Simulation summary

Compound & Space group & System & experimental value & Method & Remark & Result \\
\hline
TiVC & R3m, no. 160 & fixed ZrTiC cell & - & PW91 & - & N(E) within ~0.2 eV of E$_{F}$ 1.102 states/eV per atom; mean Fermi speed 2.261 10⁵ m/s \\
CrB-type NbB & - & - & - & PBEsol & - & N(E) within ~0.2 eV of E$_{F}$ 0.234 states/eV per atom; mean Fermi speed 5.955 10⁵ m/s; direction-averaged Drude plasma frequency 4.889 eV; orientationally averaged ρλ figure of merit 13.92 10⁻¹⁶ Ω m² \\
fluorite-type PtSn2 & Fm-3m & - & - & PBEsol & - & N(E) within ~0.2 eV of E$_{F}$ 0.347 states/eV per atom; mean Fermi speed 8.876 10⁵ m/s; shear modulus (VRH average) 26.47 GPa; Young's modulus E in the Hill approximation 73.40 GPa; elastic constant C$_{11}$ 150.8 GPa; elastic constant C$_{12}$ 85.92 GPa \\
GaAlBa & P$\bar{6}$m2, no. 187 & - & - & PBE+D3(BJ) & - & N(E) within ~0.2 eV of E$_{F}$ 0.687 states/eV per atom; mean Fermi speed 3.052 10⁵ m/s \\
rock salt HfC & - & - & - & PBEsol+SOC & - & N(E) within ~0.2 eV of E$_{F}$ 0.134 states/eV per atom \\
epsilon-TiH$_{2}$ & - & under +2.25% shear between [001] and [110] & - & PBE & - & N(E) within ~0.2 eV of E$_{F}$ 0.367 states/eV per atom; mean Fermi speed 2.517 10⁵ m/s \\
cubic perovskite RuBaO$_{3}$ & Pm$\bar{3}$m, no. 221 & - & - & PBEsol & doubtful & N(E) within ~0.2 eV of E$_{F}$ 0.714 states/eV per atom; largest single-site spin moment (m$_{max}$) 0.745 μB \\
InAg & P3m1, no. 156 & - & - & r2SCAN & doubtful & N(E) within ~0.2 eV of E$_{F}$ 0.310 states/eV per atom; mean Fermi speed 10.75 10⁵ m/s \\
rock salt ZrN & Fm$\bar{3}$m, no. 225 & - & - & WC & - & N(E) within ~0.2 eV of E$_{F}$ 0.327 states/eV per atom; mean Fermi speed 10.35 10⁵ m/s \\
rock-salt ScSb & Fm-3m & - & - & PBE & - & N(E) within ~0.2 eV of E$_{F}$ 0.180 states/eV per atom; mean Fermi speed 6.593 10⁵ m/s; direction-averaged Drude plasma frequency 2.775 eV; orientationally averaged ρλ figure of merit 42.83 10⁻¹⁶ Ω m² \\
rock salt ZrC & Fm$\bar{3}$m, no. 225 & uniaxial strain ∥ [110]: +3% & - & PBEsol & - & N(E) within ~0.2 eV of E$_{F}$ 0.154 states/eV per atom; mean Fermi speed 5.407 10⁵ m/s; direction-averaged Drude plasma frequency 3.235 eV; orientationally averaged ρλ figure of merit 30.23 10⁻¹⁶ Ω m²; energy relative to the unstrained structure 13.71 meV per atom; stress along the uniaxial loading direction (positive for tension) 11.35 GPa \\
TaTiCN & P4/mmm, no. 123 & - & - & PBEsol & - & N(E) within ~0.2 eV of E$_{F}$ 0.340 states/eV per atom; mean Fermi speed 7.960 10⁵ m/s; shear modulus (VRH average) 205.2 GPa; Young's modulus E in the Hill approximation 507.6 GPa; elastic constant C$_{11}$ 573.7 GPa; elastic constant C$_{12}$ 248.4 GPa \\
Ni$_{3}$Si & Pm$\bar{3}$m, no. 221 & -2.4% strain along [110], no Poisson relaxation & - & LDA & doubtful & N(E) within ~0.2 eV of E$_{F}$ 0.428 states/eV per atom \\
RuAl & Pm-3m & on the lattice of RuSi & - & r2SCAN & - & N(E) within ~0.2 eV of E$_{F}$ 0.685 states/eV per atom; mean Fermi speed 6.293 10⁵ m/s; direction-averaged Drude plasma frequency 8.481 eV; orientationally averaged ρλ figure of merit 5.351 10⁻¹⁶ Ω m² \\
dhcp Ag & - & - & - & SCC-DFTB (tight binding) & - & N(E) within ~0.2 eV of E$_{F}$ 0.345 states/eV per atom; mean Fermi speed 11.29 10⁵ m/s \\
Al$_{3}$Zr & Pm$\bar{3}$m, no. 221 & fixed ZrIr$_{3}$ cell & - & optB88-vdW & - & N(E) within ~0.2 eV of E$_{F}$ 0.395 states/eV per atom; mean Fermi speed 7.954 10⁵ m/s \\
B2 GaRu & Pm$\bar{3}$m, no. 221 & - & - & PBE & - & N(E) within ~0.2 eV of E$_{F}$ 0.868 states/eV per atom; mean Fermi speed 4.920 10⁵ m/s; direction-averaged Drude plasma frequency 7.516 eV; orientationally averaged ρλ figure of merit 5.723 10⁻¹⁶ Ω m² \\
Pd2AuCuSn & P3m1 & - & - & r2SCAN+SOC & - & N(E) within ~0.2 eV of E$_{F}$ 0.424 states/eV per atom \\
AlB2-type ZrB2 & P6/mmm & at 5 GPa & ZrB2 (P6/mmm) at ambient pressure: shear modulus = 231.7 GPa (single crystal, 300 K, rectangular parallelepiped resonance), Young's modulus = 450 GPa (ceramic), C11 = 567.8 GPa (single crystal, 300 K), C13 = 120.5 GPa (single crystal, 300 K); ZrB2 (hexagonal, P6/mmm) at ambient pressure: C12 = 57 GPa & PBEsol & - & N(E) within ~0.2 eV of E$_{F}$ 0.101 states/eV per atom; shear modulus (VRH average) 254.5 GPa; Young's modulus E in the Hill approximation 581.0 GPa; elastic constant C$_{11}$ 618.4 GPa; elastic constant C$_{12}$ 66.90 GPa; elastic constant C$_{13}$ 145.2 GPa \\
NiAs-type PtSn & P63/mmc & - & - & r2SCAN & - & N(E) within ~0.2 eV of E$_{F}$ 0.345 states/eV per atom; mean Fermi speed 10.23 10⁵ m/s \\
NbTi$_{2}$CN$_{2}$ & I4/mmm, no. 139 & - & - & LDA & - & N(E) within ~0.2 eV of E$_{F}$ 0.339 states/eV per atom \\
TaCuNiAl & P4mm & - & - & r2SCAN & - & N(E) within ~0.2 eV of E$_{F}$ 0.666 states/eV per atom; mean Fermi speed 4.704 10⁵ m/s; shear modulus (VRH average) 69.88 GPa; Young's modulus E in the Hill approximation 185.9 GPa; elastic constant C$_{11}$ 223.8 GPa; elastic constant C$_{12}$ 171.5 GPa \\
niccolite (NiAs) & - & - & - & r2SCAN & - & N(E) within ~0.2 eV of E$_{F}$ 0.470 states/eV per atom; mean Fermi speed 6.488 10⁵ m/s \\
hcp Cd & P6$_{3}$/mmc, no. 194 & - & - & LDA & - & N(E) within ~0.2 eV of E$_{F}$ 0.270 states/eV per atom \\